cadmium(II) sulfide (P63mc, hexagonal), lattice fixed to that of CdSe / HSE06@PBE / computed bandgap: 1.75 eV; vs experiment: unstrained CdS (P63mc): band gap 2.4 eV (295 K)
La-Pb compound La3Pb (Pm-3m, cubic) / DFT (LDA) (remark: doubtful) / average vF: 3.290 10⁵ m/s
yttrium tantalum niobium oxide Y2TaNbO8 (C222, orthorhombic) / HSE06@PBE / computed bandgap: 4.01 eV
Cu3AgAs4S4 (Pm, monoclinic), -1% isotropic strain within the (001) plane / DFT-PBEsol / D(E) averaged from about 0.4 eV below to about 0.4 eV above EF: 0.103 states/eV per atom / elastic strain energy: 1.604 meV atom⁻¹ / mean in-plane normal stress in the tension-positive convention: -1.238 GPa
vanadium titanium nitride VTiN2 (P-3m1, trigonal) / MACE-MPA-0 (machine-learned potential) / incompressibility: 299 GPa
scandium aluminum nitride ScAlN2 (R-3m, rhombohedral), lattice fixed to that of InAlN2 / GW (G0W0 from PBE) / computed direct band gap: 3.849 eV
cubic lanthanum aluminum oxide, -1.5% isotropic strain within the (001) plane / GW (G0W0 from PBE) / computed direct band gap: 4.620 eV; vs experiment: unstrained LaAlO3 (R-3c): band gap 5.6 eV (single crystal, optical measurement)
ZrTiN2 (R-3m), at 5 GPa / DFT-PBE / volume: 10.7 Å³ per atom
GeSiC2 (R3m, rhombohedral) / BLYP / volume: 11.7 Å³ per atom
antimony arsenide (R3m, rhombohedral), shear strain of +4.5% between the [11-20] and [0001] directions / DFT-PBEsol / D(E) averaged from about 0.2 eV below to about 0.2 eV above EF: 0.089 states/eV per atom / elastic strain energy: 7.430 meV atom⁻¹ / shear stress: 2.077 GPa
delta2-molybdenum mononitride / PET-OMAD-S (machine-learned potential) / volume: 9.8 Å³ per atom; vs experiment: MoN (P63mc): volume 10.01 Å³/atom (diffraction)
AlGaAsP (Pmm2, orthorhombic), under 3 GPa pressure / GW (G0W0 from PBE) / computed bandgap: 1.78 eV